At the r2SCAN level, Ga4GeTe7 [P-3m1, no. 164] shows a DOS near EF (about ±0.4 eV) of 0.401 states/eV per atom. According to PBE, Cl2CoF2Ni [Cmmm, no. 65] has a D_calc of 4.111 g/cm3, a mean nearest-neighbour (NN) spacing of 2.182 angstrom, a lattice parameter along the a axis of 6.757 angstrom, a b-axis length of 8.051 angstrom, a unit-cell edge length c of 3.364 angstrom and a mean distance d_avg of the 2 nearest atoms from the Ni site of 2.102 angstrom. According to PBEsol0, Li2FeO3 [Cmc21] (+1% biaxial strain in the (100) plane) has a magnetization M of 0.0 μ_B/atom. According to PBEsol, HfMoN3Ru [I4mm, no. 107] has a V/N of 11 Å³ per atom. At the PBE level, a nanosheet of Bi2SeTe2 (remark: doubtful) shows an ionization potential of 5.9 eV. At the PET-MAD-S 1.6 (machine-learned potential) level, a nanosheet of ordered SnS0.5Se0.5 (remark: doubtful: it relaxed to a cell whose proportions differ from the given one's by over 8%) shows a mean 2D Young's modulus of 20.22 N/m. According to PBEsol+D3(BJ), Ag2AlGaSe4 [I-4] has an average electron effective mass of 0.09 m_0. According to r2SCAN, ceria (CeO2) [Fm-3m, no. 225] ([111] axis strained uniaxially by +3%) has a V/N of 14 Å³ per atom. Experiment gives unstrained CeO2 (Fm-3m) a volume of 13.20 Å³/atom (diffraction).